DFT results

Within LDA, Se substituting for As in a sheet of Zn2AsBr (1 in 9) (remark: doubtful) is found to have a work function φ of 3.47 eV.
Within PBE, a (100)-oriented MnP-type PdSi surface (t_film = 16.6 Å) is found to have a work function φ of 4.90 eV.
Within LDA, a neutral Ga-on-As antisite (site 2 of 2) in Ga2PAs (R3m) (32-atom cell, from the pure elements) (remark: doubtful) is found to have a ΔE_f of 1.62 eV.
Sn₂Ge₃Si₇ (Cm) was studied in PBE, where its a-axis lattice constant equals 13.43 angstrom, its length of lattice vector b equals 4.049 angstrom, its unit-cell edge length c equals 11.49 angstrom, its calculated density equals 3.831 g/cm³, its mean NN distance equals 2.430 angstrom and its angle β between the conventional lattice vectors a and c equals 115.2 deg.
Within rSCAN, the (010) surface of Sb2SeTe2 (Pm) (10.5 Å film) is found to have an ionization potential of 5.05 eV.
Co2GeSi (P21) was studied in r2SCAN (remark: doubtful: it includes the strain energy of another functional's geometry), where its ΔE_f equals -0.26 eV per atom.
Within PBEsol, the (11-20) surface of CdMgTe2 (P3m1) (11.4 Å film) is found to have a γ_surf of 0.29 J m-2.
Within PBE, a sheet of BiSb3Se2Te4 is found to have an EA of 4.44 eV.
Within LDA, a freestanding sheet of Zn₂PBr (P3m1) (1-layer slab) (remark: doubtful) is found to have an ionization potential of 4.47 eV.
Within PBEsol, a (101̄0)-oriented Hf₂CH surface (R3̄m) (t_film = 5.7 Å) is found to have a distance between the top and bottom atomic planes of the slab of 4.481 angstrom and a shortest interatomic distance of 2.067 angstrom.
Within PBE, C54 TiSi2 (Fddd) is found to have an a-axis lattice constant of 4.806 angstrom, a length of lattice vector b of 8.268 angstrom and a unit-cell edge length c of 8.557 angstrom. Experimentally, it has a = 4.8, b = 8.27, c = 8.55 Å (quoted from Rosenkranz and Frommeyer, on the paper's own axes).
A neutral Nb-on-Mo antisite in NbMoSe4 (P-6m2) (24-atom cell) was studied in PBE+D3(BJ), where its mean outward relaxation of the nearest neighbours around the defect equals 0.030 angstrom and its maximum host-atom displacement equals 0.030 angstrom.